First-principles data

A neutral P vacancy (VP) (5-fold site) in tetragonal Cu4La3P4O2 (No. 139) (26-atom cell, from the pure elements) was studied in MACE-MPA-0 (machine-learned potential), where its defect formation energy equals 1.35 eV.

Within DFT (LDA), a neutral Ni vacancy (VNi) in tetragonal Ni2CaSiAs (No. 107) (25-atom cell, from the pure elements) (remark: doubtful: it includes the strain energy of another functional's geometry) is found to have a defect formation energy of 1.28 eV.

Within DFT-HSE06, a neutral H interstitial in SrGeP2O8 (C2/c) (48-atom cell) is found to have a largest shift of a host atom of 0.523 Å.

orthorhombic BiYO2Se (No. 63) was studied in DFT-PBEsol, where its longitudinal speed of sound in a polycrystal equals 4.124 km/s, its transverse speed of sound in a polycrystal equals 2.123 km/s and its elastic Debye temperature equals 272.2 K.

Within DFT-r2SCAN, the (010) surface of CaZnAs (C2/m) (10.5 Å film) is found to have an electron affinity of 2.87 eV.

cubic Co4N (No. 221) was studied in PBEsol+DMFT, where its largest lasting moment of a d shell in the paramagnet equals 1.728 μB and its largest instantaneous moment of a d shell equals 1.917 μB.

Within HISS, Bi substituting for Fe (BiFe) (4-fold site) in tetragonal Fe3O4 (No. 141) (1 in 12) is found to have a net spin moment of the cell of 51 μB and a largest spin moment on one atom of 4.117 μB.

monoclinic Ni2Co5Ru2Fe (No. 8) was studied in DFT-r2SCAN, where its density of states within about 0.4 eV of the Fermi level equals 0.950 states/eV per atom, its spin polarisation near the Fermi level equals -34.44 % and its largest spin moment on one atom equals 2.670 μB.

Within PET-OMat-S (machine-learned potential), Si substituting for B (SiB) (next to 2 N) in tetragonal B5N2P2As (No. 119) (1 in 25) is found to have a substitution energy of 0.95 eV.

A 2D sheet of monoclinic Sn4HfSSe9 (No. 8) (1 layer) was studied in rev-vdW-DF2 (remark: doubtful: it includes the strain energy of another functional's geometry), where its energy of formation equals -0.41 eV/atom.

Hf2ZnC (P63/mmc) was studied in r²SCAN+SOC, where its calculated band gap equals 0.00 eV.

trigonal Mo7CuN8 (No. 156) (far pair) was studied in DFT-PBEsol, where its density of states within about 0.4 eV of the Fermi level equals 0.449 states/eV per atom and its interaction energy of the pair (negative for attraction) equals 0.239 eV.

A (10-10) slab of hexagonal Zn3Mg6Sr2 (No. 189) (7.4 Å film) was studied in HSE12s, where its work function equals 3.20 eV.

A 2D sheet of MoSnSe4 was studied in DFT-PBEsol, where its work function equals 5.33 eV.

A neutral Se vacancy (site 2 of 4) in Pb6SnSe4Te3 (Cm) (42-atom cell, from the pure elements) was studied in r²SCAN+rVV10 (remark: doubtful: it includes the strain energy of another functional's geometry), where its defect formation energy equals 2.63 eV.

As measured, MnNiCa3O6 (R-3c) has an ordered moment of 2.2 μB (for Mn, neutron powder diffraction). Within mBEEF, rhombohedral MnNiCa3O6 (No. 167) (remark: not the ground state) is found to have a largest spin moment on one atom of 2.740 μB.